Compound  Space group  Method  V/N [Å3/atom]  lab value
orthorhombic TlZn4AsSe4  Imm2, no. 44  r2SCAN+rVV10  23.9  -
Cs4Mn3F12  P2/m  r2SCAN+U  19.3  -
orthorhombic Ba3CdN  Cmcm, no. 63  r²SCAN  35.2  -
γ-Ti3O5  C2/c, no. 15  r2SCAN+U  10.9  volume = 10.68 Å³/atom (300 K, diffraction)
Sr2FeCrO6  C2/m  r2SCAN+U  11.5  -
TlAsO3  R-3  r²SCAN  18.5  -
cubic MgCo2Ge  Fm-3m, no. 225  r²SCAN  12.2  -
LiMn6Sn6  P6/mmm  r²SCAN  19.4  -
monoclinic LiBeF3  C2, no. 5  r²SCAN  11.5  -
tetragonal CdIn2Se4  I-42m, no. 121  r²SCAN  29.2  -
cubic Co2HfSi  Fm-3m, no. 225  r²SCAN  13.0  -
trigonal LuZr2N2  P-3m1, no. 164  r²SCAN  15.1  -
tetragonal Mn2CuGa  P4/nmm, no. 129  r2SCAN+rVV10  13.4  -
tetragonal CaIn4  I4/mmm, no. 139  r²SCAN  28.3  -
monoclinic La3OsI3  P2_1/m, no. 11  r2SCAN+rVV10  36.4  -
MnCoPtAl  R-3m  r²SCAN  13.2  -
orthorhombic CsCeCdSe3  Cmcm, no. 63  r²SCAN  34.1  volume = 32.91 Å³/atom (153 K, diffraction)
tetragonal SrAcCrO4  I4mm, no. 107  r2SCAN+U  13.9  -
cubic Tm3Mg5Ir8  Pm-3m, no. 221  r²SCAN  16.3  -
trigonal Nb3C14Te6  P3, no. 143  r2SCAN+rVV10  17.1  -
hexagonal Hf2V3Ru  P6_3/mmc, no. 194  r²SCAN  16.1  -
tetragonal NbOI3  P-42_1m, no. 113  r2SCAN+rVV10  31.2  -
trigonal InTe2  P-3m1, no. 164  r2SCAN+rVV10  30.1  -
rhombohedral LuAlCl6  R3, no. 146  r2SCAN+rVV10  25.0  -